{"compound": "Ti2Ir2BiSb", "space_group": "P-4m2, No. 115", "method": "SCAN+rVV10", "atomic volume [Å³ per atom]": 19.3}
{"compound": "BePbSb2", "space_group": "I-42d, No. 122", "system": "-1% biaxial strain in the (100) plane", "method": "PBEsol", "atomic volume [Å³ per atom]": 28.4}
{"compound": "InAl3N4", "space_group": "P3m1, No. 156", "system": "at 4 GPa", "method": "PBEsol", "atomic volume [Å³ per atom]": 11.4}
{"compound": "Mg3ZnSi2O8", "space_group": "R-3m, No. 166", "method": "PET-OMAD-S (machine-learned potential)", "atomic volume [Å³ per atom]": 9.5}
{"compound": "LaO2", "space_group": "Amm2, No. 38", "method": "AM05", "atomic volume [Å³ per atom]": 15.2}
{"compound": "Sr4As2BrI", "space_group": "R-3m, No. 166", "method": "SevenNet-0 (machine-learned potential)", "atomic volume [Å³ per atom]": 35.0}
{"compound": "Ti2AlSi", "space_group": "P4/mmm, No. 123", "method": "HSE06", "atomic volume [Å³ per atom]": 14.9}
{"compound": "Au3Zn2", "space_group": "I4/mmm, No. 139", "method": "PBEsol", "atomic volume [Å³ per atom]": 15.6}
{"compound": "Hg3ZnSeTe3", "space_group": "Pmm2, No. 25", "system": "+2.4% biaxial strain in the (001) plane", "method": "PET-OMAD-S (machine-learned potential)", "atomic volume [Å³ per atom]": 31.8}
{"compound": "Cs2Na2MgZnO4", "space_group": "C2", "method": "r2SCAN", "atomic volume [Å³ per atom]": 16.6}
{"compound": "CaScTaIr2", "space_group": "I-4m2, No. 119", "method": "optB88-vdW", "atomic volume [Å³ per atom]": 21.0}
{"compound": "NiCu3", "space_group": "Pm-3m, No. 221", "method": "HSE12s", "atomic volume [Å³ per atom]": 11.6}
{"compound": "Ba3PtO4", "space_group": "I4/mmm, No. 139", "method": "HSE06", "atomic volume [Å³ per atom]": 18.1}
{"compound": "Co2Fe7", "space_group": "P-31m", "method": "r2SCAN", "remark": "doubtful: the cells may be in different spin or electronic states, so their differences needn't come from the stated change", "atomic volume [Å³ per atom]": 9.9}
{"compound": "SnGeSeTe", "space_group": "P21/m", "system": "+2% uniaxial strain along [010]", "method": "r2SCAN+rVV10", "atomic volume [Å³ per atom]": 28.3}
{"compound": "Pd3TeSe5", "space_group": "R3, No. 146", "method": "HSE06", "atomic volume [Å³ per atom]": 20.8}
{"compound": "Ge3Si2C3", "space_group": "Fmm2, No. 42", "method": "PBEsol", "atomic volume [Å³ per atom]": 13.3}
{"compound": "MgCd2Se3", "space_group": "Cmc2_1, No. 36", "system": "-1% biaxial strain in the (001) plane", "method": "PBEsol", "atomic volume [Å³ per atom]": 27.1}
{"compound": "Nb2VRh", "space_group": "P4/mmm", "system": "+4.5% biaxial strain in the (001) plane", "method": "PET-OMAD-S (machine-learned potential)", "atomic volume [Å³ per atom]": 16.1}
{"compound": "Ag8SF6", "space_group": "R-3, No. 148", "system": "+1.5% biaxial strain in the (10-10) plane", "method": "r2SCAN", "atomic volume [Å³ per atom]": 16.0}
{"compound": "NaCuSe", "space_group": "Cmcm, No. 63", "system": "at 2 GPa", "method": "PBEsol", "atomic volume [Å³ per atom]": 19.8, "experiment": "NaCuSe (P4/nmm) at ambient pressure: volume 19.11 Å³/atom (diffraction)"}
{"compound": "Ba2CrNbSO5", "space_group": "I4mm, No. 107", "method": "r2SCAN", "remark": "not the ground state", "atomic volume [Å³ per atom]": 14.8}
{"compound": "Hf8Ag2CuNi", "space_group": "I4/mmm, No. 139", "method": "vdW-DF-cx", "atomic volume [Å³ per atom]": 18.9}
{"compound": "CsRb2LuI6", "space_group": "R3, No. 146", "method": "PBEsol", "atomic volume [Å³ per atom]": 51.1}